Simulation summary

Calculations on Ba2Mg3Ge in R-3m with HISS yield a theoretical VBM–CBM gap of 0.0 eV.

With PET-OMat-S (machine-learned potential), we obtain for MgZn3SeTe2S in Pm (remark: without LO-TO splitting) a maximum zone-center phonon frequency (no LO-TO splitting) of 345 cm⁻¹.

Calculations on In3GaP2Sb2 in C2/m (on the lattice of In3GaAs2Sb2) with DFT (PBEsol) yield a DOS within ~0.2 eV of E_F of 0.442 states/eV per atom.

Calculations on AgCuIn2Se3S in P1 with MACE-MPA-0 (machine-learned potential) yield an atomic volume of 26 Å³/atom.

With rev-vdW-DF2, we obtain for LaY2Cd in P4/mmm a DOS within ~0.2 eV of E_F of 1.314 states/eV per atom and an average Fermi velocity of 2.533 10⁵ m/s.

With DFT (PBEsol), we obtain for AlB2P3 in P3m1 (2.5 GPa) a unit cell dimension a of 3.333 Å, a cell length c of 17.30 Å, a ρ_calc of 2.822 g/cm^3, an average nearest-neighbour interatomic distance of 2.019 Å, a minimum first-shell coordination distance d_min of B of 1.955 Å and a largest B–ligand distance in the first coordination shell of 2.025 Å.

Calculations on ZrIrIn5 in P4/mmm with PET-MAD-S 1.6 (machine-learned potential) yield an atomic volume of 22 Å³/atom.

With DFT (PBEsol), we obtain for K2HfCl2I4 in C2/m (+1.2% uniaxial strain along [001]) an average electronic part of the relative permittivity of 3.977 and a n_avg (long-wavelength limit, mean over directions) of 1.994.

Calculations on GaCl3 in P-1 (3 GPa) with HSE06+D3 yield a theoretical VBM–CBM gap of 5.3 eV.

Calculations on RbBaSbCl6 in P312 with PET-OMAD-S+D3(BJ) (machine-learned potential) (remark: doubtful: it relaxed to a cell whose proportions differ from the given one's by over 8%; without LO-TO splitting) yield a maximum zone-center phonon frequency (no LO-TO splitting) of 242 cm⁻¹.

With CHGNet 0.3.0 (machine-learned potential), we obtain for MnP-type VS (biaxial ε_∥ = +0.5%, (001) plane) a minimum optical phonon frequency ω_min at the Γ point (imaginary modes negative) of 102.9 cm⁻¹.

Calculations on Cu2CdSnSeTe3 in Cm (+1.5% uniaxial deformation along [010]) with MACE-MPA-0 (machine-learned potential) yield an E(ε) − E(0) of 1.013 meV per atom and a σ (uniaxial, tension positive) of 0.729 GPa.

With DFT (PBEsol), we obtain for Ga5Al2P3Sb4 in R3m (ε_biax = +3% in the (0001) plane, all other strains zero) a minimum optical phonon frequency ω_min at the Γ point (imaginary modes negative) of 29.65 cm⁻¹.

With DFT (r2SCAN), we obtain for MoIr in P4/mmm a basal-plane ρλ of 7.006 10⁻¹⁶ Ω m² and a ρλ along the c-axis of 9.048 10⁻¹⁶ Ω m².

With DFT (LDA), we obtain for Be2Mg2SeTe3 in P-4m2 a formation energy of -0.6 eV atom⁻¹.

With DFT (PBEsol), we obtain for Sn4SeTe3 in R-3m a minimum optical phonon frequency ω_min at the Γ point (imaginary modes negative) of 30.42 cm⁻¹.

With PET-MAD-S 1.6 (machine-learned potential), we obtain for Nb2TiMo in C2/m a minimum optical phonon frequency ω_min at the Γ point (imaginary modes negative) of 114.7 cm⁻¹.

Calculations on W3MoAl2C2 in P3m1 with PET-OMAD-S (machine-learned potential) (remark: without LO-TO splitting) yield a maximum zone-center phonon frequency (no LO-TO splitting) of 673 cm⁻¹.

Calculations on Au2CdSiSeTe3 in Cm with DFT (r2SCAN) yield a ρ_calc of 7.066 g/cm^3, an average nearest-neighbour interatomic distance of 2.540 Å, a unit cell dimension a of 8.772 Å, a length of lattice vector b of 8.811 Å, a cell length c of 7.422 Å and a cell angle beta (conventional cell) of 125.3 deg.

With DD-RSH-CAM, we obtain for AgMgCuS2 in Pccm (1.5 GPa) a theoretical VBM–CBM gap of 3.3 eV.

With QSGW, we obtain for MgZrN2 in R-3m a theoretical E_g^dir of 3.530 eV.

With r2SCAN+SOC, we obtain for ZrV4W in F-43m a DOS within ~0.2 eV of E_F of 1.396 states/eV per atom.

Measurements on PbHfO3 (Pbam) find a volume of 14.10 Å³/atom (100 K, diffraction). Calculations on PbHfO3 in Ima2 with hybrid DFT (HSE06) yield an atomic volume of 15 Å³/atom.

With DFT (r2SCAN), we obtain for YGaH6 in R-3m a unit cell dimension a of 4.290 Å, a cell length c of 12.87 Å, a ρ_calc of 4.001 g/cm^3, an average nearest-neighbour interatomic distance of 1.797 Å, a minimum first-shell coordination distance d_min of Ga of 1.712 Å and a largest Ga–ligand distance in the first coordination shell of 1.712 Å.

Calculations on CsKPbF6 in P312 with hybrid DFT (HSE06) yield a theoretical VBM–CBM gap of 5.8 eV.

With DFT (r2SCAN), we obtain for PbZn3Te4 in P-43m (remark: without LO-TO splitting) a maximum zone-center phonon frequency (no LO-TO splitting) of 156 cm⁻¹.

Calculations on ilmenite-type CoVO3 in R-3 with SCAN+rVV10 yield a net magnetization of 0.5 μB/atom.

Calculations on Nb4B2SnO in P-6m2 with DFT (r2SCAN) yield a ρ_calc of 7.726 g/cm^3, an average nearest-neighbour interatomic distance of 2.340 Å, a unit cell dimension a of 3.234 Å, a cell length c of 12.53 Å and an average distance from the O site to its 6 nearest neighbors of 2.399 Å.

Calculations on RuIrAu2 in I-4m2 with DFT (r2SCAN) yield a DOS within ~0.2 eV of E_F of 1.147 states/eV per atom and an average Fermi velocity of 2.777 10⁵ m/s.

Calculations on Au2BrI in P4_2cm with rVV10 yield a K_0 of 21 GPa.

With DFT (r2SCAN), we obtain for ScHfRuNi in F-43m a bulk resistivity at room temperature of 11 uOhm cm.

With DFT (PBEsol), we obtain for Tl2Ti2O7 in C2/m a total (electronic + ionic) dielectric constant of 17.